First-principles data

When Sc2VCrC4 [Pmmn] is calculated with PBE, the a is 3.278 Å, the unit-cell parameter b is 9.081 Å and the unit-cell parameter c is 5.665 Å. When Nb2Ta2CN3 [#139] (+3% (001) biaxial strain, out-of-plane dimension fixed) is calculated with PET-OMAD-S (machine-learned potential), the energy difference ΔE with respect to the unstrained lattice is 41.29 meV/atom and the ⟨σ∥⟩ (tension positive) is 18.98 GPa. When CaBaF2Br2 [#160] is calculated with SevenNet-l3i5 (machine-learned potential), the volume per atom is 27.5 Å³ per atom. We ran LDA on Zn3Cd2SeTe4 [#44] and found that its volume per atom is 28.3 Å³ per atom. When 3R-MoS2 [#160] (ε_[11-20] = +1.6%, uniaxial) is calculated with PBE+D3(BJ), the a is 3.155 Å, the unit-cell parameter c is 17.89 Å, the calculated density is 5.119 g/cm^3, the avg. NN distance rNN is 2.395 Å, the shortest S–neighbor distance in the first coordination shell is 2.394 Å and the maximum first-shell S–neighbour separation r_max is 2.409 Å. In the lab, unstrained MoS2 (3R, R3m) shows a = 3.17, c = 18.38 Å and a density of 5.0098 g/cm³ (single crystal). When BaSrRuO4 [I4mm] (-3% biaxial strain in the (001) plane) is calculated with PBEsol, the (001) out-of-plane strain is 2.021 %. When C5Si [#156] (biaxially strained by +1.5% in the (0001) plane) is calculated with Tersoff (force field) (remark: doubtful: it relaxed to a cell whose proportions differ from the given one's by over 8%), the energy difference ΔE with respect to the unstrained lattice is 59.78 meV/atom and the ⟨σ∥⟩ (tension positive) is 53.48 GPa. We ran PBE on GaScN2 [#156] (at a pressure of 3 GPa) and found that its a is 3.373 Å, its unit-cell parameter c is 5.262 Å, its calculated density is 4.569 g/cm^3 and its avg. NN distance rNN is 1.995 Å. We ran PBE on chalcopyrite SnZnAs2 [#122] (at a pressure of 6 GPa) and found that its a is 5.761 Å, its unit-cell parameter c is 11.58 Å, its calculated density is 5.769 g/cm^3, its avg. NN distance rNN is 2.458 Å, its shortest Sn–neighbor distance in the first coordination shell is 2.590 Å and its maximum first-shell Sn–neighbour separation r_max is 2.590 Å. Experimentally, SnZnAs2 (I-42d) at ambient pressure has a = 5.851, c = 11.703 Å (experimental value quoted from earlier work). Experimentally, SnZnAs2 (chalcopyrite, I-42d) at ambient pressure has a density of 5.53 g/cm³ (pycnometric). When bcc Ta (at a pressure of 4 GPa) is calculated with PBEsol, the a is 3.261 Å, the calculated density is 17.33 g/cm^3, the avg. NN distance rNN is 2.824 Å, the shortest Ta–neighbor distance in the first coordination shell is 2.824 Å, the maximum first-shell Ta–neighbour separation r_max is 2.824 Å and the dilatation ΔV/V is -1.824 %. As measured, Ta (Im-3m) at ambient pressure has a density of 16.6 g/cm³ (bulk). As measured, Ta (bcc, Im-3m) at ambient pressure has a = 3.3 Å (bulk). We ran r2SCAN on C15 Rh2Sr and found that its DOS near EF (about ±0.2 eV) is 1.035 states/eV per atom. We ran PBE on Mo3WN4 [#186] and found that its volume per atom is 10.2 Å³ per atom. When CoLaO2Se [#25] is calculated with PBEsol, the ΘD (elastic) is 350.9 K. We ran r2SCAN on Zn3CoO4 [#6] (remark: doubtful: so small a gap may close between the k-points) and found that its computed electronic band gap is 0.09 eV. We ran AM05 on ZrHf3O8 [#115] (biaxially strained by -0.8% in the (100) plane) and found that its me* is 0.88 m_e. When ZnCoPb2O4 [#123] is calculated with PBE+U, the DOS near EF (about ±0.2 eV) is 0.139 states/eV per atom, the spin polarization near EF is -8.99 % and the largest local spin magnetic moment μ_spin is 2.607 μB. We ran PBE+U on CoZrO3 [R3c] (remark: doubtful: the run may have ended in a false, metastable or unconverged electronic or spin state) and found that its volume per atom is 11.7 Å³ per atom. When W2S3Se [#8] is calculated with HSE06@PBE, the computed min. direct gap is 1.993 eV. We ran PBEsol on NiCoPd2O4 [#12] and found that its magnetic moment is 0.10 μ_B/atom. We ran PET-OMAD-S (machine-learned potential) on GeO2 [#9] (biaxially strained by -0.75% in the (001) plane) and found that its volume per atom is 16.1 Å³ per atom. When unstrained GeO2 (P42/mnm) is measured, the volume is 9.26 Å³/atom (diffraction). When MoSi2C3 [#156] is calculated with PET-MAD-S 1.6 (machine-learned potential), the elastic constant C44 is 91.56 GPa, the νH is 0.261, the aggregate compressional wave velocity VP is 8.914 km/s, the shear sound speed (polycrystalline) is 5.073 km/s and the ΘD (elastic) is 751.8 K. We ran HSE06 on Ti2Ag5F13 [#12] (biaxially strained by +1.5% in the (001) plane) and found that its computed min. direct gap is 3.661 eV. When MgZn3S2Se2 [P3m1] is calculated with PBE, the lowest ω_opt(Γ) (< 0 if imaginary) is 44.34 cm^-1. When rhombohedral FeBiO3 (uniaxial ε_[11-20] = +1%, ε⊥ = 0) is calculated with PBE (remark: not the ground state), the computed electronic band gap is 0.00 eV.